First-principles data

Ba2 S1 Se3 Zn2 (C2/m, monoclinic) | HSE06 | volume 34.7 Å³/atom
Sc2Pt8Bi (P4/mmm) | PBEsol | volume 16.9 Å³/atom
nickel silver antimonide Ni₅Ag₂Sb (I4/mmm, tetragonal) | HSE06 | volume 13.2 Å³/atom
TaMoIr2Co4 (Cmmm), +1.5% uniaxial strain along [001] | PET-OMat-S (machine-learned potential) | volume 13.0 Å³/atom
thortveitite-type Sc₂Si₂O₇, external pressure of 7.5 GPa | PBEsol | volume 11.0 Å³/atom; vs expt.: Sc2Si2O7 (C2/m) at ambient pressure: volume 11.47 Å³/atom (diffraction)
Mo2NiPt (Pmm2) | PBEsol | volume 13.9 Å³/atom
Ge1 Sn11 (P31m, trigonal) | r2SCAN | volume 34.2 Å³/atom
manganese cobalt germanide Mn₂CoGe (P4/mmm, tetragonal), +3% biaxial strain parallel to (001) | MACE-MPA-0 (machine-learned potential) | volume 12.5 Å³/atom
Ga2 N3 P3 Sb4 (P3m1, trigonal) | HSEsol | volume 19.5 Å³/atom
As3 Ga2 In3 Sb2 (Imm2, orthorhombic) | MACE-MPA-0 (machine-learned potential) | volume 29.7 Å³/atom
ZrNbMn2 (I41/amd), spins alternating (001) planes | PBEsol | volume 14.6 Å³/atom
As1 C2 Hf4 Se1 (P6̄m2, hexagonal), -2.25% biaxial strain parallel to (0001) | r2SCAN | volume 15.3 Å³/atom
Ti₃Sn intermetallic (Pm3̄m, cubic), -0.8% biaxial strain parallel to (001) | PBEsol | volume 17.3 Å³/atom
titanium silicide TiSi (Cmmm, orthorhombic), uniaxially strained by +0.5% along [001] | r2SCAN | volume 14.4 Å³/atom
samarium cobalt boride SmCo₃B₂ (P6/mmm, hexagonal) | PET-OMat-S (machine-learned potential) | volume 11.1 Å³/atom; vs expt.: volume 11.29 Å³/atom (diffraction)
tin nitride Sn₄N₅ (C2/m, monoclinic) | PBEsol | volume 13.7 Å³/atom
osmium gold silicide Os₂Au₅Si (Pbam, orthorhombic) | PET-OMat-S (machine-learned potential) | volume 16.4 Å³/atom
C₇H₃ClN₂O₂ (P1̄, triclinic), external pressure of 4.5 GPa | r2SCAN+D3(BJ)-ATM | volume 10.1 Å³/atom; vs expt.: C7H3ClN2O2 (P-1) at ambient pressure: volume 12.91 Å³/atom (294 K, diffraction)
NiAgAu₂In₂ intermetallic (P3m1, trigonal) | PBEsol | volume 17.3 Å³/atom
Te2O2SeS (Pm), +1% biaxial strain in the (001) plane | r2SCAN+D3(BJ) | volume 19.8 Å³/atom
chromium carbide Cr₂C (Fddd, orthorhombic), -3% biaxial strain parallel to (001) | PBEsol | volume 8.4 Å³/atom
iridium boride IrB₂ (Pmmn, orthorhombic) | optPBE-vdW | volume 9.8 Å³/atom
cesium lithium indium chloride Cs₂LiInCl₆ (Fm3̄m, cubic) | r2SCAN | volume 27.5 Å³/atom; vs expt.: Cs2LiInCl6 (R-3m): volume 28.02 Å³/atom (diffraction)
silver tin antimonide AgSnSb (F4̄3m, cubic) | r2SCAN+D3(BJ) | volume 25.8 Å³/atom
β-HgS (F4̄3m, cubic), uniaxially strained by +1.2% along [110] | Stillinger-Weber (force field) | volume 25.2 Å³/atom; vs expt.: unstrained HgS (F-43m): volume 25.05 Å³/atom (diffraction)
TaNb₂Mo₃ intermetallic (P2/m, monoclinic), -1.5% biaxial strain parallel to (001) | r2SCAN | volume 16.6 Å³/atom
Hg1 S1 Se1 Zn1 (P3m1, trigonal) | Stillinger-Weber (force field) | volume 24.0 Å³/atom
SrAg2Te2 (I4/mmm) | rev-vdW-DF2 | volume 28.0 Å³/atom
Ag₃Al₅ intermetallic (Pmmm, orthorhombic) | PET-MAD-S 1.6 (machine-learned potential) | volume 16.2 Å³/atom
CoPd₅ intermetallic (Cmmm, orthorhombic), parallel magnetic moments | PBEsol | volume 14.0 Å³/atom
C₁₄H₁₆N₂Te₆ (P1̄, triclinic), external pressure of 4 GPa | rVV10 | volume 11.5 Å³/atom
Ru₂Ag₂Co intermetallic (R3m, rhombohedral) | PBEsol | volume 14.1 Å³/atom